Simulation summary

According to r2SCAN, the (111) surface of ThPt2Zn4 (space group P4_2/mnm, #136) has a specific surface energy of 1.37 J/m2.
At the r2SCAN level, Co2Be (space group I4/mmm, #139) shows an incompressibility of 192 GPa.
According to r2SCAN, ε-Ni3N has a modulus of rigidity of 79 GPa and a Young's modulus of 213 GPa.
At the r2SCAN level, cubic perovskite CsMgF3 shows a modulus of rigidity of 43 GPa and a Young's modulus of 107 GPa.
As measured, CaSe (Fm-3m) has a formation enthalpy of -368.2 kJ/mol (B1, 298.15 K). At the r2SCAN level, rock-salt CaSe (space group Fm-3m, #225) shows an E_form of -2.33 eV atom⁻¹.
At the r2SCAN+rVV10 level, the (201) surface of LiCdInSe3 (space group P2_1, #4) shows a specific surface energy of 0.47 J/m2.
According to r2SCAN+rVV10, CuAu-ordered InGaSb2 (space group P-4m2, #115) has a ρ_calc of 5.63 g/cm³, an energy relative to competing phases of 18 meV atom⁻¹ and a cohesion energy of 2.99 eV atom⁻¹.
According to PBEsol, the (301) surface of SrTi7Ta8C16 (space group P-1, #2) has an E_vac − E_F of 3.54 eV.
According to HSE06, In3AsP2 (space group Cc, #9) has a calculated E_gap of 1.07 eV.
Measurements on K2PdBr4 (P4/mmm) find a volume of 33.79 Å³/atom (diffraction). According to r2SCAN+rVV10, K2PdBr4 (space group P4/mmm) has a volume per atom of 32.6 Å³/atom.
At the r2SCAN level, La5IrSe4 (space group I4/m) shows an incompressibility of 63 GPa.
At the HSE06 level, LiGaSi2O6 clinopyroxene (space group C2/c, #15) shows a calculated E_gap of 6.48 eV.
At the r2SCAN level, Sc16Ge15NbO56 (space group R-3m, #166) (remark: the magnetic order is undecided) shows a largest atomic magnetic moment of 0.42 μB and a volume magnetization μ_0M of 0.01 T.
At the r2SCANh level, Ca16GaGe15O48 (space group P-1, #2) shows a ρ_calc of 5.17 g/cm³ and an energy relative to competing phases of 86 meV atom⁻¹.
According to r2SCAN, Ag2In2GeSe6 (space group Cc) has an E_form of -0.47 eV atom⁻¹.
At the r2SCAN level, the (111) surface of Ti6HgBi (space group Pm-3, #200) shows a specific surface energy of 1.69 J/m2.
According to r2SCAN, the (001) surface of ZrSi2-type HfGe2 has a specific surface energy of 1.15 J/m2.
According to r2SCAN, Ca2Ti3O8 (space group C2/m, #12) has a clamped-ion dielectric constant ε_∞ for polaron modeling of 4.45, an ε_static (polaron model input) of 44.1 and an average energy of the polar LO modes of 76 meV.
According to r2SCAN, the dilute limit of Pt doping in Co3Ir5 (space group C2/c, #15) has an E_sol(Pt) of -0.10 eV, a platinum solution energy E_sol at saturation of 0.37 eV and a ΔV_rel(Pt) of 1.1 Å3.
At the r2SCAN level, the (110) surface of Sn6SiO8 (space group F-43m, #216) shows an energy of adsorption E_ad of H bound to an anion of -0.57 eV.
At the r2SCAN level, Ge15RuTe8Se8 (space group P1) shows a volume per atom of 25.3 Å³/atom.
As measured, Sr2MgWO6 (I4/m) has an optical gap of 3.6 eV (at room temperature, from the onset of optical absorption). According to G0W0 from r2SCAN, Sr2MgWO6 (space group I4/m) has a calculated G₀W₀ quasiparticle band gap of 5.08 eV.
According to G0W0 from r2SCAN, ZnGa2GeAs4 (space group I-42m) has a calculated G₀W₀ quasiparticle band gap of 1.32 eV.
At the r2SCAN level, W18O49 (space group P2/m, #10) shows a magnetic moment per atom of 0.00 Bohr magnetons per atom.
At the r2SCAN level, a dilute Ge solute in V8C7 (space group P4332) shows a solution energy of Ge on the C site of 4.35 eV, a heat of solution of germanium on the carbon sublattice at the solubility limit of 4.35 eV and a relaxation volume of Ge on the C site of 13.1 Å3.
According to r2SCAN+rVV10, Mg8HgZn3Te12 (space group P1, #1) has a volume per atom of 32.1 Å³/atom.
At the r2SCAN+rVV10 level, Hf6ON (space group R-3, #148) shows a volume per atom of 17.1 Å³/atom.
At the HSE06 with spin-orbit coupling where it matters, over all directions level, CaHfN2 (space group R-3m) shows a m_e* of 0.31 mₑ.
At the r2SCAN level, Sc5GeTe4 (space group I4/m, #87) shows a modulus of rigidity of 37 GPa and a Young's modulus of 94 GPa.
At the HSE06 level, MgAs2 (space group I4122) shows a calculated lowest direct bandgap of 1.49 eV and a calculated electronic band gap E_g with SOC included of 1.47 eV.
According to r2SCAN, stillwellite-type LaGeBO5 (space group P3_1, #144) has a ρ_calc of 5.14 g/cm³, an energy relative to competing phases of 3 meV atom⁻¹ and a cohesion energy of 6.27 eV atom⁻¹.
At the r2SCAN level, the (010) surface of Ba4PdTaO8 (space group Cmmm) shows a VBM depth below vacuum of 2.55 eV.